Simulation summary

When In substituting for Sn (site 1 of 2) in Sn3GeO8 in Immm (1 in 6) is calculated with MACE-MPA-0 (machine-learned potential), the substitutional energy is 1.48 eV.
We ran PBE+D3(BJ) on a nanosheet of trigonal PtS2 in P-3m1 (2-layer) and found that its computed band gap is 0.75 eV. In experiments on PtS2 (1T layered, P-3m1), the band gap is 1.03 eV (few layers, film, 3.8 nm, 77 K, STS).
When a neutral Si vacancy (VSi) in rhombohedral ordered Ge0.875Si0.125 in R3 (32-atom host supercell) is calculated with DFT-PBE, the N(E) within ~0.4 eV of EF is 0.227 states/eV per atom.
We ran DFT-PBE on a (11-20) slab of MoN (around 9 Å in thickness) and found that its lattice constant a is 2.852 angstrom, its b-axis lattice constant is 4.977 angstrom, its mean nearest-neighbour distance is 2.123 angstrom and its thickness excluding van der Waals radii is 7.052 angstrom.
When a (11-20)-oriented trigonal ordered Ga0.5Al0.5P surface in P3m1 (9.7-Å-thick slab) is calculated with DFT-PBE, the mean nearest-neighbour distance is 2.351 angstrom, the extent of the slab's atomic coordinates along the surface normal is 8.105 angstrom and the minimum nearest-neighbour distance is 2.309 angstrom.
We ran DFT-PBEsol on a Sn-for-Ga substitution (SnGa) in tetragonal GaP in I-4m2 (doped with 6.25% tin and biaxially strained by +2.4% in the (001) plane) and found that its lattice constant a is 3.936 angstrom, its c-axis lattice parameter is 5.344 angstrom, its average distance from the dopant site to its 4 nearest neighbors is 2.528 angstrom and its atomic volume change ΔΩ/Ω0 is 0.510 %.
When monoclinic TaAsO5 in C2/c is calculated with DFT-PBEsol (remark: doubtful), the hole conductivity effective mass (directional harmonic mean) is 2.989 m_e.
We ran DFT-r2SCAN on a (11-20)-oriented rhombohedral Ga5N2P2As surface in R3m (5.4-Å-thick slab) (remark: doubtful: it includes the strain energy of another functional's geometry) and found that its γ_surf is 0.62 J/m².
We ran DFT-PBE on orthorhombic Ca2Cd2SbAsI2 in Fmm2 and found that its atomic volume is 42.4 Å³ per atom.
When a (0001)-oriented hcp Ru surface in P63/mmc (6.4-Å-thick slab) is calculated with PET-OMat-S (machine-learned potential), the γ_surf is 2.49 J/m².
When a (001)-oriented cubic HfOS surface in P213 (8.4-Å-thick slab) is calculated with DFT-PBEsol, the ionization energy is 5.11 eV.
When a C-for-N substitution (CN) (next to 1 Al and 3 In) in rhombohedral ordered In0.5Al0.5N in R3m (1/14 substitution) is calculated with DFT-r2SCAN, the lattice constant a is 3.299 angstrom, the c-axis lattice parameter is 16.56 angstrom, the average distance from the dopant site to its 4 nearest neighbors is 2.072 angstrom and the atomic volume change ΔΩ/Ω0 is 0.707 %.
When a nanosheet of YCI is calculated with DFT-PBEsol, the N(E) within ~0.4 eV of EF is 0.244 states/eV per atom.
We ran DFT-PBE on β-tin Si in I41/amd and found that its lattice constant a is 4.803 angstrom, its c-axis lattice parameter is 2.673 angstrom, its density is 3.025 g/cc, its mean nearest-neighbour distance is 2.493 angstrom and its minimum nearest-neighbour distance is 2.493 angstrom. Experiment gives Si (Fd-3m) a density of 2329 kg/m³ (293 K).
When monoclinic YLuCl6 in C2 is calculated with PBE+D3(BJ), the average layer-to-layer distance is 5.969 angstrom.
When a (110)-oriented α-CsCl surface (11.5-Å-thick slab) is calculated with PBE+D3(BJ), the ionization energy is 5.42 eV. When CsCl (Pm-3m) is measured, the ionisation energy is 7.71 eV (photoelectric threshold).
When a sheet of Ge2CO2 in I-4m2 (1 layer) is calculated with LAK, the electron band mass is 0.34 m_e.
We ran DFT (LDA) on the (110) surface of rock-salt KCl in Fm-3m (11.0 Å film) and found that its ionization energy is 5.74 eV. When KCl (Fm-3m) is measured, the ionisation energy is 8.72 eV (photoelectric threshold).
We ran DFT-PBEsol on rhombohedral Li2BiSbO6 in R3 and found that its computed widest band gap in the vicinity of the Fermi level is 1.935 eV and its computed electronic gap between occupied and empty levels is 1.743 eV.
When orthorhombic Sc2TaNbO8 in C222 is calculated with DFT-PBEsol, the average distance d_avg from Nb to the 6 nearest atoms is 1.980 angstrom.
We ran rev-vdW-DF2 on rhombohedral CrSiTe3 in R-3 and found that its lattice constant a is 6.813 angstrom, its c-axis lattice parameter is 20.41 angstrom, its density is 5.621 g/cc, its mean nearest-neighbour distance is 2.540 angstrom and its average layer-to-layer distance is 6.803 angstrom. In experiments on it, a = 6.758 Å (hexagonal) and the density is 5.621 g/cm³ (hexagonal, calculated from X-ray cell).
We ran DFT-PBEsol on a (11-20)-oriented rhombohedral Ga2NP surface in R3m (5.3-Å-thick slab) (remark: doubtful: it includes the strain energy of another functional's geometry) and found that its γ_surf is 0.84 J/m².
When a (100)-oriented orthorhombic RbHg2 surface in Imma (10.6-Å-thick slab) is calculated with DFT-PBEsol, the N(E) within ~0.2 eV of EF is 0.530 states/eV per atom.
We ran GFN1-xTB (tight binding) on orthorhombic TiO2 in Pnma (remark: doubtful: it relaxed to a cell whose proportions differ from the given one's by over 8%) and found that its computed widest band gap in the vicinity of the Fermi level is 2.128 eV and its computed electronic gap between occupied and empty levels is 2.128 eV. Experimentally, TiO2 (anatase, I41/amd) has a band gap of 3.2 eV (bulk value).